Simulation summary

With DFT (PBEsol), we obtain for B2 CuPd (Pm-3m) (remark: doubtful) a room-temperature resistivity of 4.4 μΩ·cm. Experimentally, CuPd (Pm-3m) has a resistivity of 5.48 μΩ cm (polycrystal, 295 K, resistometry).
Calculations on gamma-AlTi (P4/mmm) with r2SCAN meta-GGA yield a room-temperature resistivity of 17.1 μΩ·cm. In the lab, AlTi (phase not stated) shows a resistivity of 48.5 μΩ cm (fused sample).
With r2SCAN meta-GGA, we obtain for NiSi2 (Fm-3m) a room-temperature resistivity of 11.6 μΩ·cm. As measured, it has a resistivity of 50 μΩ cm (approximate).
With DFT (PBEsol), we obtain for TaWC2 (Pmm2) a room-temperature resistivity of 26.5 μΩ·cm.
Calculations on fluorite-type Al2Pt (1.5 GPa) with r2SCAN meta-GGA yield a room-temperature resistivity of 6.8 μΩ·cm.
Calculations on TaZrSi (Ima2) with r2SCAN meta-GGA yield a room-temperature resistivity of 27.0 μΩ·cm.
With DFT (PBEsol), we obtain for Zr2Ni (I4/mcm) (at 3 GPa) a room-temperature resistivity of 61.6 μΩ·cm.
With r2SCAN meta-GGA, we obtain for fcc Ca (Fm-3m) (sheared by +4.5% between the [001] and [110] axes) a room-temperature resistivity of 5.9 μΩ·cm. As measured, unstrained Ca (Fm-3m) has a resistivity of 3.36 μΩ cm (electrical conductivity).
With DFT (PBEsol), we obtain for AlNi (P-6m2) a room-temperature resistivity of 4.8 μΩ·cm. When AlNi (CsCl structure, Pm-3m) is measured, the resistivity is 9.8 μΩ cm (298 K).
With r2SCAN meta-GGA, we obtain for δ′-NbN (-1.2% (0001) biaxial strain) a room-temperature resistivity of 17.9 μΩ·cm. When unstrained NbN (fcc, Fm-3m) is measured, the resistivity is 78 μΩ cm.
With r2SCAN meta-GGA, we obtain for Be (P63/mmc) (remark: doubtful) a room-temperature resistivity of 3.2 μΩ·cm. In experiments on it, the resistivity is 4 μΩ cm (α hcp, 293 K).
Calculations on Cu6RhIr (P-6m2) with DFT (PBEsol) yield a room-temperature resistivity of 20.2 μΩ·cm.
With DFT (PBEsol), we obtain for rutile-type RuO2 (under uniaxial strain of +1% in the [001] direction) a room-temperature resistivity of 36.5 μΩ·cm. Experimentally, unstrained RuO2 (P42/mnm) has a resistivity of 36.1 μΩ cm (single crystal, 300 K).
With r2SCAN meta-GGA, we obtain for B2 MgSc (Pm-3m) a room-temperature resistivity of 21.9 μΩ·cm.
With r2SCAN meta-GGA, we obtain for rock-salt ScAs (Fm-3m) (+2.4% biaxial strain in the (001) plane) a room-temperature resistivity of 22.2 μΩ·cm. Measurements on unstrained ScAs (Fm-3m) find a resistivity of 219 μΩ cm (powder, 300 K, four-lead).
With r2SCAN meta-GGA, we obtain for V2C (P-3m1) a room-temperature resistivity of 22.8 μΩ·cm.
Calculations on rock-salt ZrN (Fm-3m) (+3.6% biaxial strain in the (001) plane) with r2SCAN meta-GGA yield a room-temperature resistivity of 21.3 μΩ·cm. In the lab, unstrained ZrN (cubic (A1), Fm-3m) shows a resistivity of 13.6 μΩ cm.
With DFT (PBEsol), we obtain for bcc Mo (under uniaxial strain of +2% in the [111] direction) a room-temperature resistivity of 5.5 μΩ·cm. In the lab, unstrained Mo (Im-3m) shows a resistivity of 5.2 μΩ cm (bulk).
Calculations on Nb2CN (P-6m2) with DFT (PBEsol) yield a room-temperature resistivity of 32.6 μΩ·cm.
With DFT (PBEsol), we obtain for hexagonal HfB2 (remark: doubtful) a room-temperature resistivity of 4.7 μΩ·cm. As measured, HfB2 (P6/mmm) has a resistivity of 10 μΩ cm.
Calculations on MoW2C3 (P-6m2) with r2SCAN meta-GGA yield a room-temperature resistivity of 11.4 μΩ·cm.
Calculations on hcp Ag (P63/mmc) with r2SCAN meta-GGA yield a room-temperature resistivity of 1.9 μΩ·cm. Experimentally, Ag (Fm-3m) has a resistivity of 1.59 μΩ cm (DC).
With DFT (PBEsol), we obtain for TiNbC2 (P4/mmm) a room-temperature resistivity of 16.0 μΩ·cm.
With DFT (PBEsol), we obtain for rutile-type OsO2 (10 GPa) a room-temperature resistivity of 26.7 μΩ·cm. In the lab, OsO2 (P42/mnm) at ambient pressure shows a resistivity of 30.7 μΩ cm (295 K).
With DFT (PBEsol), we obtain for PdCd (P-6m2) a room-temperature resistivity of 5.3 μΩ·cm.
With r2SCAN meta-GGA, we obtain for Al (Fm-3m) a room-temperature resistivity of 2.1 μΩ·cm. In experiments on it, the resistivity is 2.67 μΩ cm (fcc, 293 K).
With r2SCAN meta-GGA, we obtain for Ba (Im-3m) (1.5 GPa) a room-temperature resistivity of 24.7 μΩ·cm. Measurements on Ba (bcc, Im-3m) at ambient pressure find a resistivity of 34 μΩ cm (300 K).
With DFT (PBEsol), we obtain for NbZrCN (P3m1) a room-temperature resistivity of 20.5 μΩ·cm.
With DFT (PBEsol), we obtain for A15 GaMo3 (Pm-3n) (in the Mo3Al lattice) a room-temperature resistivity of 25.2 μΩ·cm.
Calculations on B2 RhAl (Pm-3m) (-1.5% uniaxial strain along [111], other dimensions held) with DFT (PBEsol) yield a room-temperature resistivity of 4.1 μΩ·cm.
Calculations on B2 AlCo (Pm-3m) (-1% (001) biaxial strain) with DFT (PBEsol) yield a room-temperature resistivity of 3.9 μΩ·cm. Measurements on unstrained AlCo (Pm-3m) find a resistivity of 16.6 μΩ cm.
Calculations on TiMoN (P3m1) (on the lattice of TiMoC) with r2SCAN meta-GGA yield a room-temperature resistivity of 21.9 μΩ·cm.